Simulation summary

crystal & symmetry & system & functional & remark & result & measured \\
\hline
AlAsGaP & Pmc2$_1$, No. 26 & - & HSE06@PBE & - & computed direct band gap 2.014 eV & - \\
CaP$_2$Pd$_2$ & I4/mmm, No. 139 & point defect V$_{Ca}^{×}$, 25-atom cell & r2SCAN & - & N(E) within ~0.4 eV of E$_F$ 0.409 states/eV per atom & - \\
LaMg$_2$Ni (001) surface & Cmcm, No. 63 & 4.1 Å film & r2SCAN & doubtful: it includes the strain energy of another functional's geometry & γ$_{surf}$ 1.03 J m⁻² & - \\
InGaO3 & - & (100) film, about 13 Å thick (on the ordered crystal's own axes), with Al for the outermost In & HSE06@PBE & - & computed band gap 3.67 eV & - \\
AlInNSb & P3m1, No. 156 & - & optB88-vdW & - & volume per atom 22.5 A^3/atom & - \\
Ga$_2$GeLi$_2$Si & P$\bar{4}$m2, No. 115 & point defect Ge$_{Ga}^{×}$, 24-atom cell, from the pure elements & MACE-MPA-0 (machine-learned potential) & - & formation enthalpy 0.46 eV & - \\
GeS$_3$Se$_4$Sn$_3$Te & - & free-standing 2D crystal & HSEsol & - & computed band gap 0.92 eV & - \\
ZrTiSn2 & Pmn21 & (100) surface, 8.5 Å film & r2SCAN & doubtful: it includes the strain energy of another functional's geometry & γ$_{surf}$ 1.14 J m⁻² & - \\
Ge3Si & R3m & (11-20) surface, 5.9 Å film, hydrogen-capped & PBEsol+D3(BJ)-ATM & - & CBM depth below vacuum 3.15 eV & - \\
zinc blende ZnTe (110) surface & - & 4.4 Å film & HSE06 & - & computed direct band gap 3.193 eV & bulk ZnTe (zincblende, F-43m): band gap 2.28 eV (300 K) \\
Ge$_3$N$_8$Si$_2$Sn & Pm, No. 6 & - & PW91 & doubtful & m$_h$* (harmonic average over directions) 1.775 m_e & - \\
O$_8$Sn$_3$V$_2$ & C2, No. 5 & free-standing 2D crystal, 3 layers & LDA+U & - & CBM depth below vacuum 3.61 eV & - \\
cadmoselite (cadmium(II) selenide) & - & (10$\bar{1}$0) surface plane, 7.4 Å film & PBEsol & - & avg. NN distance r$_{NN}$ 2.572 angstrom; slab thickness between the outermost nuclei 5.546 angstrom; minimum nearest-neighbour distance 2.532 angstrom & - \\
ZnS (zinc monosulfide) & I$\bar{4}$m2, No. 119 & point defect V$_{S}^{×}$, under -1% of biaxial strain in the (001) plane, 32-atom cell & PBEsol & - & mean outward displacement of first-shell atoms from the defect site -0.349 angstrom; largest atomic shift in the host crystal 0.350 angstrom & - \\
Pb$_3$SeTe$_2$ (10$\bar{1}$0) surface & P$\bar{3}$m1, No. 164 & 11.8 Å film & HSE06@PBE & - & CBM depth below vacuum 3.98 eV & - \\
GeN$_4$SiZn$_2$ & Pc, No. 7 & - & PBEsol & - & computed band gap 2.55 eV & - \\
Zr2WTiSe8 & C2/m & sheet, 2 layers & rev-vdW-DF2 & - & avg. NN distance r$_{NN}$ 2.590 angstrom; vertical distance between the top and bottom atoms 9.449 angstrom; mean layer spacing 6.147 angstrom & - \\
ordered ZnSe$_{0.25}$S$_{0.75}$ & Cm, No. 8 & - & Stillinger-Weber (force field) & - & volume per atom 20.6 A^3/atom & - \\
As$_3$Sn$_4$ & R$\bar{3}$m, No. 166 & point defect V$_{As}^{×}$ (site 1 of 2), 28-atom cell, Sn-rich & LAK & doubtful: it includes the strain energy of another functional's geometry & formation enthalpy 1.17 eV & - \\
H2ZnO2 & P-3m1 & - & PBE+D3(BJ) & - & volume per atom 8.2 A^3/atom & H2ZnO2 (P212121): volume 10.72 Å³/atom (298 K, diffraction) \\
Li6Cl4IBr & Cmmm & - & PBEsol & - & m$_h$* (harmonic average over directions) 0.784 m_e; Hill shear modulus 19.35 GPa; Young's modulus (Voigt–Reuss–Hill average) 47.98 GPa; maximum zone-centre phonon frequency ω$_{max}$ of the modelled cell 392.1 cm⁻¹; Hill-averaged Poisson ratio 0.239; longitudinal sound velocity v$_l$ (polycrystalline) 4.440 km s⁻¹ & - \\
Al$_6$CuNi$_2$Pt & P3m1, No. 156 & point defect Cd$_{Al}$ (next to 6 Ni), 1 in 18 & r2SCAN & doubtful & substitution energy 1.53 eV & - \\
AsLiSe$_2$ & C2/m, No. 12 & point defect P$_{As}$, 1 in 8 & PBE & - & computed widest band gap in the vicinity of the Fermi level 0.372 eV; computed E$_{gap}$ (HOMO-LUMO) 0.372 eV & undoped AsLiSe2 (Cc): optical gap 1.06 eV (at an unstated temperature) \\
RhRu (100) surface & C2, No. 5 & 5.7 Å film & PBEsol & - & vacuum work function 4.86 eV & - \\